CaPdSi (space group P21/c) by r2SCAN meta-GGA -> G 35.2 GPa, Young's modulus 89.9 GPa, Poisson coefficient 0.28, ρ 4.93 g/cm³, bulk modulus (K) 64.8 GPa, universal anisotropy index A^U 0.80
Ba(PF₆)F (space group #2) by r2SCAN meta-GGA -> G 15.4 GPa, Young's modulus 39.6 GPa, Poisson coefficient 0.29, ρ 4.14 g/cm³, bulk modulus (K) 29.9 GPa, universal anisotropy index A^U 0.99
Mg2Rh5GeB2 (space group P4/mbm) by r2SCAN meta-GGA -> G 99.0 GPa, Young's modulus 256 GPa, Poisson coefficient 0.29, ρ 8.62 g/cm³, bulk modulus (K) 207 GPa, universal anisotropy index A^U 0.15
ZrRhGa₅ (space group #123) by r2SCAN meta-GGA -> G 52.9 GPa, Young's modulus 138 GPa, Poisson coefficient 0.31, ρ 7.66 g/cm³, bulk modulus (K) 118 GPa, universal anisotropy index A^U 0.25
Zn₂Ti₃O₈ (space group #12) by r2SCAN meta-GGA -> G 52.3 GPa, Young's modulus 141 GPa, Poisson coefficient 0.35, ρ 4.63 g/cm³, bulk modulus (K) 150 GPa, universal anisotropy index A^U 3.4; vs lab value: ZnTi1.5O4 (alloy, spinel, Fd-3m): density = 4.52 g/cm³ (X-ray density)
V₈C₇ (space group #212) by r2SCAN meta-GGA -> G 190 GPa, Young's modulus 458 GPa, Poisson coefficient 0.21, ρ 5.71 g/cm³, bulk modulus (K) 262 GPa, universal anisotropy index A^U 0.03; vs lab value: density = 5480 kg/m³ (cubic)
Ag2SbAsS4 (space group Imma) by r2SCAN meta-GGA -> G 24.1 GPa, Young's modulus 65.4 GPa, Poisson coefficient 0.36, ρ 5.58 g/cm³, bulk modulus (K) 75.4 GPa, universal anisotropy index A^U 0.05
Ca₃InP₃ (space group #62) by r2SCAN meta-GGA -> G 33.2 GPa, Young's modulus 82.1 GPa, Poisson coefficient 0.24, ρ 3.22 g/cm³, bulk modulus (K) 50.9 GPa, universal anisotropy index A^U 0.23; vs lab value: density = 3.25 g/cm³ (orthorhombic, X-ray density)
La2CoPtC (space group P4/mmm) by r2SCAN meta-GGA -> G 37.9 GPa, Young's modulus 101 GPa, Poisson coefficient 0.33, ρ 8.83 g/cm³, bulk modulus (K) 101 GPa, universal anisotropy index A^U 3.0
CsTi₃Si₂O(PO₄)₆ (space group #15) by r2SCAN+U -> G 34.6 GPa, Young's modulus 85.4 GPa, Poisson coefficient 0.23, ρ 2.95 g/cm³, bulk modulus (K) 51.7 GPa, universal anisotropy index A^U 0.99
Zn₂SnO₄ (space group #65) by r2SCAN meta-GGA -> G 57.2 GPa, Young's modulus 154 GPa, Poisson coefficient 0.35, ρ 6.36 g/cm³, bulk modulus (K) 164 GPa, universal anisotropy index A^U 1.7; vs lab value: Zn2SnO4 (inverse cubic spinel, Fd-3m): bulk modulus = 150 GPa (300 K, high-pressure synchrotron powder XRD); Zn2SnO4 (spinel, Fd-3m): density = 6.393 g/cm³ (X-ray density)
Sc₆Ru₅Sn (space group #71) by r2SCAN meta-GGA -> G 63.6 GPa, Young's modulus 166 GPa, Poisson coefficient 0.30, ρ 7.21 g/cm³, bulk modulus (K) 139 GPa, universal anisotropy index A^U 0.07
MnGa2TeSe3 (space group P1) by r2SCAN+rVV10 -> G 20.5 GPa, Young's modulus 52.3 GPa, Poisson coefficient 0.28, ρ 5.05 g/cm³, bulk modulus (K) 38.6 GPa, universal anisotropy index A^U 1.2
LaCrMnC₂ (space group #119) by r2SCAN meta-GGA -> G 72.4 GPa, Young's modulus 184 GPa, Poisson coefficient 0.27, ρ 6.82 g/cm³, bulk modulus (K) 131 GPa, universal anisotropy index A^U 0.39
La₃Cu₄P₄O₂ (space group #139) by r2SCAN meta-GGA -> G 49.8 GPa, Young's modulus 127 GPa, Poisson coefficient 0.28, ρ 6.25 g/cm³, bulk modulus (K) 95.3 GPa, universal anisotropy index A^U 0.29
Pd₉AuIn₂ (space group #123) by r2SCAN meta-GGA -> G 39.5 GPa, Young's modulus 110 GPa, Poisson coefficient 0.39, ρ 12.1 g/cm³, bulk modulus (K) 166 GPa, universal anisotropy index A^U 2.7